{"formula": "CaAlGe", "sg": "P-6m2", "case": "on the lattice of BaAlGe", "xc": "PBEsol", "frequency of the lowest Γ-point optical mode (negative values denote imaginary frequencies) [cm^-1]": -71.74}
{"formula": "Co3 Ge4 Ir1", "sg": "#12", "xc": "MVS", "mean density of states in a window of roughly ±0.2 eV centred on EF [states/eV per atom]": 0.514}
{"formula": "Au1 La1 Te2", "sg": "#58", "xc": "HSE06", "mass density [g/cm^3]": 7.013, "average nearest-neighbor distance ⟨dNN⟩ [Å]": 2.765, "lattice parameter along the a axis [Å]": 7.110, "unit-cell parameter b [Å]": 8.059, "unit-cell parameter c [Å]": 4.885, "average distance from the Te site to the atoms in its nearest-neighbour shell [Å]": 2.608}
{"formula": "Ge2 Ni2 Np1", "sg": "#123", "xc": "HSE12", "remark": "doubtful: the result may owe much to the strain of another method's geometry", "mean density of states in a window of roughly ±0.4 eV centred on EF [states/eV per atom]": 0.463}
{"formula": "Nb3W6Ta2Mo", "sg": "Immm", "case": "at 4.5 GPa", "xc": "HISS", "theoretical VBM–CBM gap [eV]": 0.0}
{"formula": "C18H12N4", "sg": "#2", "case": "at 0.5 GPa", "xc": "HSE06+D3", "volume [Å^3/atom]": 10, "measured": "C18H12N4 (P-1) at ambient pressure: volume 11.19 Å³/atom (295 K, diffraction)"}
{"formula": "S4 Se1 Te1 Zr3", "sg": "#156", "xc": "r2SCAN+D3(BJ)", "mass density [g/cm^3]": 4.604, "average nearest-neighbor distance ⟨dNN⟩ [Å]": 2.627, "lattice parameter along the a axis [Å]": 3.727, "unit-cell parameter c [Å]": 18.25, "Zr-site bond length averaged over the 6 nearest neighbours [Å]": 2.641}
{"formula": "Mn1 Pt6 Rh2", "sg": "#12", "xc": "HSE06", "remark": "not the ground state", "mean density of states in a window of roughly ±0.2 eV centred on EF [states/eV per atom]": 0.666, "spin polarization near EF [%]": 7.97, "largest local spin magnetic moment μ_spin [μ_B]": 4.273}